crystal	symmetry	measured	functional	result
triclinic C₃₆H₂₆Br₂N₂O₈	No. 2	-	r²SCAN+rVV10	E above hull 239 meV atom⁻¹; E_coh per atom 5.26 eV atom⁻¹; theoretical density 1.74 g/cm3
monoclinic bismuth vanadate	No. 5	-	r2SCAN	energy offset between the first and second valence bands 0.34 eV
pyrite iridium ditelluride	-	IrTe2 (C2): volume = 23.77 Å³/atom (100 K, diffraction)	r2SCAN	average volume per atom 23 Å^3/atom
triclinic Rb₅PuO₄	No. 2	-	r²SCAN+rVV10	E_f -1.8 eV atom⁻¹
MgTiZnIn	Pmmm	-	r2SCAN	principal EFG component V_zz at the In site 12.9 ×10²¹ V/m²; (V_xx − V_yy)/V_zz at the In site 0.51; In quadrupolar coupling constant C_Q (absolute value) 241 MHz; frequency of the uppermost In NQR line 39.2 MHz
MgIrGa	P-6m2	-	r2SCAN	calculated band gap 0.0 eV
rhombohedral AgTi₄Se₈	No. 166	-	r2SCAN	stiffness matrix element C11 109 GPa; stiffness matrix element C12 26.4 GPa; stiffness matrix element C13 17.8 GPa; stiffness matrix element C33 40.7 GPa; stiffness matrix element C44 4.2 GPa; stiffness matrix element C14 -1.7 GPa
tetragonal Ca₂Pt₃AgSn₄	No. 115	-	r2SCAN	Pt 5d electron count per atom (filled states) 9.1; occupied Pt 5d band center relative to the Fermi level -3.55 eV; Ag 4d electron count per atom (filled states) 9.8; occupied Ag 4d band center relative to the Fermi level -5.43 eV; Sn 5s electron count per atom (filled states) 1.5; occupied Sn 5s band center relative to the Fermi level -7.83 eV